Within HSE06, ordered Sn0.5Ge0.5Si2N4 [No. 82] is found to have a calculated largest Eg near the Fermi energy of 4.179 eV and a calculated E_gap (HOMO-LUMO) of 4.179 eV. Within DD-r²SCANH, F-site Cl in Cs2CaMnF6 (cesium calcium manganese fluoride) [No. 225] (1 out of 18) is found to have a calculated largest Eg near the Fermi energy of 8.683 eV, a calculated E_gap (HOMO-LUMO) of 8.683 eV, a net spin magnetisation per cell of 15 μ_B and a highest spin magnetic moment among all atomic sites of 4.561 μ_B. FeB2O4 [C2/c] was studied in r²SCAN0 (remark: not the ground state), where its calculated largest Eg near the Fermi energy equals 4.369 eV, its calculated E_gap (HOMO-LUMO) equals 4.369 eV and its highest spin magnetic moment among all atomic sites equals 3.665 μ_B. Ta-site Nb (site 2 of 2) in SrTa2V2O11 (strontium tantalum vanadium oxide) [No. 8] (1 out of 4) was studied in r²SCAN, where its calculated largest Eg near the Fermi energy equals 3.035 eV and its calculated E_gap (HOMO-LUMO) equals 3.035 eV. Within HSE06, Hf substituting for In in CuInTe2 [I-42d] (1 in 8) is found to have a calculated largest Eg near the Fermi energy of 0.804 eV, a calculated E_gap (HOMO-LUMO) of 0.277 eV, a net spin magnetisation per cell of 1 μ_B and a highest spin magnetic moment among all atomic sites of 0.514 μ_B. As measured, undoped CuInTe2 (I-42d) has a band gap of 1.0 eV. Within r²SCAN+rVV10, the neutral Sc vacancy (11-fold site) in N2Sc4Se3 [No. 12] (cell size N_atoms = 27) is found to have a calculated largest Eg near the Fermi energy of 1.029 eV and a calculated E_gap (HOMO-LUMO) of 0.000 eV. Within SCAN, a neutral Cd-on-Pb antisite in PbCdSnS3 [P3m1] (24-atom cell) is found to have a calculated largest Eg near the Fermi energy of 0.435 eV and a calculated E_gap (HOMO-LUMO) of 0.435 eV. Hf3VO8 (hafnium vanadium oxide) [No. 12] was studied in r²SCAN, where its calculated largest Eg near the Fermi energy equals 0.784 eV and its calculated E_gap (HOMO-LUMO) equals 0.550 eV. chalcopyrite magnesium silicon phosphide was studied in DD-RSH-CAM, where its calculated largest Eg near the Fermi energy equals 2.050 eV and its calculated E_gap (HOMO-LUMO) equals 2.050 eV. When MgSiP2 (I-42d) is measured, the band gap is 2.34 eV (chalcopyrite, UV-vis-NIR transmittance). silver aluminate [No. 122] was studied in HSE12s, where its calculated largest Eg near the Fermi energy equals 2.670 eV and its calculated E_gap (HOMO-LUMO) equals 2.670 eV. In the lab, AgAlO2 (orthorhombic β, Pna21) shows a band gap of 2.95 eV. Within LDA, Ti2Fe3As2 (titanium iron arsenide) [No. 160] is found to have a calculated largest Eg near the Fermi energy of 0.739 eV and a calculated E_gap (HOMO-LUMO) of 0.739 eV. Within r²SCAN, O-site As (site 2 of 2) in palladium sulfate [No. 15] (1 out of 32) is found to have a calculated largest Eg near the Fermi energy of 0.807 eV and a calculated E_gap (HOMO-LUMO) of 0.807 eV. Within r²SCAN, Br2HY [No. 160] is found to have a calculated largest Eg near the Fermi energy of 4.037 eV and a calculated E_gap (HOMO-LUMO) of 4.037 eV. W3MoSe4Te4 [P-6m2] was studied in HSE06, where its calculated largest Eg near the Fermi energy equals 0.851 eV and its calculated E_gap (HOMO-LUMO) equals 0.851 eV. Within evGW0@r²SCAN, Ag-site Zn in Na2AgCl3 (sodium silver chloride) [No. 12] (1 out of 5) is found to have a calculated largest Eg near the Fermi energy of 2.151 eV and a calculated E_gap (HOMO-LUMO) of 2.101 eV. Ti3Sn12S15P2Se13 [Cm] (far pair) was studied in HSE06+D3(BJ), where its calculated largest Eg near the Fermi energy equals 0.552 eV and its calculated E_gap (HOMO-LUMO) equals 0.000 eV. Ta-site Ge (next to 3 N and 3 O) in NOTa [No. 12] (1 out of 12) was studied in HISS, where its calculated largest Eg near the Fermi energy equals 2.546 eV, its calculated E_gap (HOMO-LUMO) equals 2.546 eV, its net spin magnetisation per cell equals 1 μ_B and its highest spin magnetic moment among all atomic sites equals 0.650 μ_B. In experiments on undoped NOTa (C2/m), the band gap is 2.03 eV (powder, optical). Within PBEsol, Te-site P in AlCdSbTe [No. 160] (1 out of 7) is found to have a calculated largest Eg near the Fermi energy of 1.030 eV and a calculated E_gap (HOMO-LUMO) of 0.000 eV. Li substituting for Bi (next to 6 Te) in Bi3Te2S [P-3m1] (1 in 18) was studied in r²SCAN+rVV10, where its calculated largest Eg near the Fermi energy equals 0.239 eV and its calculated E_gap (HOMO-LUMO) equals 0.000 eV. Within DD-RSH-CAM, ordered MoS0.5SeTe0.5 [No. 156] is found to have a calculated largest Eg near the Fermi energy of 0.884 eV and a calculated E_gap (HOMO-LUMO) of 0.884 eV. Within HISS, the neutral Ga vacancy (site 1 of 3) in Ga5Al2As7 (gallium aluminum arsenide) [No. 44] (cell size N_atoms = 28) (remark: doubtful) is found to have a calculated largest Eg near the Fermi energy of 0.958 eV, a net spin magnetisation per cell of 0.500 μ_B and a highest spin magnetic moment among all atomic sites of 0.282 μ_B. Within PBEsol, Si substituting for Al (site 4 of 4) in Ga4Al4As7Sb [Cm] (1 in 8) is found to have a calculated largest Eg near the Fermi energy of 0.292 eV and a calculated E_gap (HOMO-LUMO) of 0.000 eV. Within rev-vdW-DF2, S-site Cl (site 3 of 3) in PtS3SeZr [No. 156] (1 out of 12) is found to have a calculated largest Eg near the Fermi energy of 0.251 eV and a calculated E_gap (HOMO-LUMO) of 0.000 eV. Within HSEsol, O-site N (site 1 of 4) in CuO7P2Zn [No. 5] (1 out of 28) (remark: doubtful) is found to have a calculated largest Eg near the Fermi energy of 1.941 eV. SrHfV2O8 [P-1] was studied in MS0, where its calculated largest Eg near the Fermi energy equals 3.544 eV and its calculated E_gap (HOMO-LUMO) equals 3.544 eV. Sr substituting for Ba (22-fold site) in Ba3In2O6 [I4/mmm] (1 in 9) was studied in HSE12s, where its calculated largest Eg near the Fermi energy equals 2.315 eV and its calculated E_gap (HOMO-LUMO) equals 2.315 eV. In experiments on undoped Ba3In2O6 (tetragonal, I4/mmm), the band gap is 2.8 eV (powder). Within LDA, C3Ca3Cl2 [No. 63] (remark: doubtful: the result may have an error that comes from the set-up or the analysis) is found to have a calculated largest Eg near the Fermi energy of 1.372 eV. Within TASK, Ga substituting for As (6-fold site) in alpha-As2Te3 [C2/m] (1 in 12) is found to have a calculated largest Eg near the Fermi energy of 0.530 eV and a calculated E_gap (HOMO-LUMO) of 0.530 eV. Experimentally, undoped As2Te3 (C2/m) has a band gap of 1.0 eV (298 K). Within r²SCAN, Se substituting for S (site 3 of 3) in TeS [P1] (1 in 12) (remark: doubtful: it relaxed to a cell whose proportions differ from the given one's by over 8%) is found to have a calculated largest Eg near the Fermi energy of 1.198 eV and a calculated E_gap (HOMO-LUMO) of 1.198 eV. Within HISS, stannite Cu2HgSnTe4 is found to have a calculated largest Eg near the Fermi energy of 0.814 eV and a calculated E_gap (HOMO-LUMO) of 0.814 eV. The neutral Se vacancy (site 2 of 3) in ordered ZnS0.25Se0.75 [No. 156] (cell size N_atoms = 32) was studied in HSE06, where its calculated largest Eg near the Fermi energy equals 2.055 eV and its calculated E_gap (HOMO-LUMO) equals 2.055 eV. ordered In0.4Ga0.6P0.2As0.8 [No. 8] was studied in HSE06, where its calculated largest Eg near the Fermi energy equals 0.978 eV and its calculated E_gap (HOMO-LUMO) equals 0.978 eV.